DFT results

Task: estimate the r²SCAN result for ordered PdSn0.0625Si0.9375 in Cm, monoclinic.
Answer: formation enthalpy -0.49 eV per atom

Task: estimate the r²SCAN result for In2Ga4O9 in P-3c1, trigonal.
Answer: formation enthalpy -1.95 eV per atom

Q: What does r²SCAN+rVV10 give for TmCuS2 in Pnma?
A: The formation enthalpy is -1.62 eV per atom.

Task: estimate the HSE06+D3 result for beta-GaO(OH).
Answer: formation enthalpy -1.68 eV per atom
When GaO(OH) (Pnma) is measured, the formation enthalpy is -705.1 kJ/mol (powder, from solubility measurements and heat-capacity entropy).

Task: estimate the r²SCAN result for Cu8Sn3RuSe4S8 in Cm, monoclinic.
Answer: formation enthalpy -0.36 eV per atom

Task: estimate the HSE result for Cu2ZrSe3 in C2/m.
Answer: formation enthalpy -0.93 eV per atom

Q: What does r²SCAN+rVV10 give for Na2NbI6 in R-3, rhombohedral?
A: The formation enthalpy is -0.94 eV per atom.

Task: estimate the r²SCAN result for CaCu3Co4O12 in Im-3, cubic.
Answer: formation enthalpy -1.27 eV per atom

Q: What does r²SCAN give for KLi2BN2 in I4/mmm, tetragonal?
A: The formation enthalpy is -0.86 eV per atom.

Task: estimate the r²SCAN result for AgHg2AlSe4 in I-42m.
Answer: formation enthalpy -0.49 eV per atom

Q: What does r²SCAN give for Mg2SiN4 in P-4, tetragonal?
A: The formation enthalpy is -0.39 eV per atom.

Task: estimate the r²SCAN+rVV10 result for Zr2Fe3Al in P63/mmc.
Answer: formation enthalpy -0.31 eV per atom

Q: What does HSE give for Li2ZnSiO4 in Pc, monoclinic?
A: The formation enthalpy is -2.40 eV per atom.

Task: estimate the r²SCAN+rVV10 result for Na6Ge2Se7 in C2/c.
Answer: formation enthalpy -0.99 eV per atom

Q: What does r²SCAN+rVV10 give for Pr3NbO4Br6 in P63/m?
A: The formation enthalpy is -2.71 eV per atom.

Task: estimate the r²SCAN result for Y2InGaGe in Pmc21.
Answer: formation enthalpy -0.81 eV per atom

Q: What does r²SCAN+rVV10 give for Ti2WIn in Fm-3m?
A: The formation enthalpy is -0.12 eV per atom.

Task: estimate the HSE06+D3 result for LiCuIn2Te4 in I-4, tetragonal.
Answer: formation enthalpy -0.51 eV per atom

Task: estimate the r²SCAN result for CsDySiS4 in P212121.
Answer: formation enthalpy -1.68 eV per atom

Q: What does r²SCAN+rVV10 give for Y3Te2 in C2/m, monoclinic?
A: The formation enthalpy is -1.14 eV per atom.

Q: What does r²SCAN give for Ti2NbZn in I4/mmm?
A: The formation enthalpy is -0.08 eV per atom.

Q: What does rev-vdW-DF2 give for ordered Sn0.9375Ge0.0625H4 in P1, triclinic?
A: The formation enthalpy is 0.26 eV per atom.

Task: estimate the r²SCAN result for TmNiIn4 in Cmcm, orthorhombic.
Answer: formation enthalpy -0.37 eV per atom

Task: estimate the HSE result for Al2CS in I-42d.
Answer: formation enthalpy -0.67 eV per atom